[r2SCAN+rVV10] 1T-S2Sn, Te atom occupying a Sn lattice site, 1 in 9: lattice constant a = 3.675 Å, c lattice constant = 5.981 Å, average bond length at the dopant site (6 nearest neighbors) = 2.661 Å, relative variation of the volume per atom = 1.047 %
[r²SCAN] hexagonal C2GaNb4P (P-6m2), Li atom occupying a Ga lattice site, 1 in 4: lattice constant a = 3.235 Å, c lattice constant = 12.48 Å, average bond length at the dopant site (6 nearest neighbors) = 2.867 Å, relative variation of the volume per atom = 0.305 %
[r²SCAN] orthorhombic CuRu3Ti4 (Pmmm), Sc atom occupying a Ti lattice site (next to 4 Cu and 4 Ru), 1 in 16: lattice constant a = 3.076 Å, length of lattice vector b = 4.336 Å, c lattice constant = 8.701 Å, average bond length at the dopant site (8 nearest neighbors) = 2.724 Å, relative variation of the volume per atom = 0.935 %
[r²SCAN] tetragonal ordered Cs0.5K0.5InPb (P4mm), Ca atom occupying a K lattice site, 1 in 4: lattice constant a = 4.997 Å, c lattice constant = 9.285 Å, average bond length at the dopant site (8 nearest neighbors) = 3.352 Å, relative variation of the volume per atom = 0.320 %
[r²SCAN] Zr3CoSi3 (C2/m), Mo substituting for Zr (7-fold site), 1 in 18: lattice constant a = 9.907 Å, length of lattice vector b = 3.829 Å, c lattice constant = 12.77 Å, average bond length at the dopant site (7 nearest neighbors) = 2.742 Å, relative variation of the volume per atom = -1.169 %
[HSE] tetragonal CaO4W (I4_1/a), Ru atom occupying a Ca lattice site, 1 in 8: lattice constant a = 5.255 Å, c lattice constant = 11.35 Å, average bond length at the dopant site (8 nearest neighbors) = 2.433 Å, relative variation of the volume per atom = -0.761 %
[r²SCAN] ScCuGe (P-62m): lattice constant a = 6.499 Å, c lattice constant = 3.961 Å [lab value: a = 6.518 Å (Guinier powder X-ray diffraction)]
[r²SCAN] tetragonal FeMn2Ni (I-4m2), Co atom occupying a Mn lattice site (site 1 of 2), 1 in 16: lattice constant a = 3.606 Å, c lattice constant = 7.847 Å, average bond length at the dopant site (12 nearest neighbors) = 2.573 Å, relative variation of the volume per atom = -0.821 %
[r²SCAN] orthorhombic AgCu4Ni8Sn3 (Pmmm), Ga atom occupying a Ni lattice site (next to 2 Ag, 4 Cu, 4 Ni and 2 Sn), 1 in 16: lattice constant a = 3.817 Å, length of lattice vector b = 7.089 Å, c lattice constant = 7.644 Å, average bond length at the dopant site (12 nearest neighbors) = 2.656 Å, relative variation of the volume per atom = 1.317 %
[r²SCAN] orthorhombic Ag2GeMgS4 (Pmn2_1): lattice constant a = 7.686 Å, length of lattice vector b = 7.073 Å, c lattice constant = 6.581 Å
[r²SCAN] tetragonal STl (I4/mcm), Ge atom occupying a Tl lattice site (4-fold site), 1 in 16: lattice constant a = 7.860 Å, c lattice constant = 6.870 Å, average bond length at the dopant site (4 nearest neighbors) = 2.244 Å, relative variation of the volume per atom = -0.662 %
[r²SCAN] monoclinic PtSSe2Y4 (P2/m), Lu atom occupying an Y lattice site (next to 1 Pt, 2 S and 3 Se), 1 in 16: lattice constant a = 7.080 Å, length of lattice vector b = 3.978 Å, c lattice constant = 7.122 Å, average bond length at the dopant site (6 nearest neighbors) = 2.836 Å, relative variation of the volume per atom = -0.376 %